First-principles data

Crystal	Space group	Case	Theory	Remark	Result	lab value
MgCdW<sub>2</sub>O<sub>6</sub>	Pmn2<sub>1</sub>	-	PET-OMAD-S (machine-learned potential)	-	bulk elastic modulus 205 GPa	-
As<sub>2</sub>SeTe<sub>2</sub>	R3m	-	PBE+D3	doubtful: the k-points may have missed a band edge, or a crossing of bands	calculated energy gap 0.16 eV	As2SeTe2 (amorphous): optical gap 1.2 eV (absorption gap extrapolated to 0 K)
R-Nb2O5	C2/m	-	HSE06@PBE	doubtful: the result may owe much to the strain of another method's geometry	calculated energy gap 4.36 eV	Nb2O5 (phase not stated): band gap 3.4 eV (approximate)
Bi2Sb2Se3Te3	Cm	-3% uniaxial strain along [010], other dimensions held	LAK	-	calculated energy gap 0.25 eV	-
HgZn3S4	P3m1	-1.5% biaxial strain in the (0001) plane	PET-OMat-S (machine-learned potential)	-	strain energy 3.716 meV atom⁻¹; ⟨σ<sub>∥</sub>⟩ (tension positive) -1.871 GPa	-
ZnMnF<sub>4</sub>	P4/mmm	-	PBE	doubtful	hole effective mass m<sub>h</sub>* harmonically averaged over directions 3.892 m_0	-
Ge<sub>5</sub>Si<sub>9</sub>	R3m	+0.5% biaxial strain parallel to (10-10)	PBEsol	-	atomic volume 21.1 Å³ per atom	-
wurtzite ZnO	P6<sub>3</sub>mc	+1.5% strain applied along the [11-20] axis	PBEsol	-	atomic volume 11.8 Å³ per atom	unstrained ZnO (P63mc): volume 11.90 Å³/atom (293 K, diffraction)
In3AlGa2Sb6	P31m	-	PBE	-	formation energy -0.11 eV/atom	-
HfPtS2Se2	Pm	-1% uniaxial strain along [010]	HSE06@PBE	-	calculated energy gap 0.87 eV	-
GaAl<sub>2</sub>As<sub>3</sub>	P3m1	-	HSE06@PBE	-	calculated energy gap 1.91 eV	-
ZrSi<sub>2</sub>O<sub>6</sub>	C222	-	HSE06	-	calculated energy gap 6.68 eV	-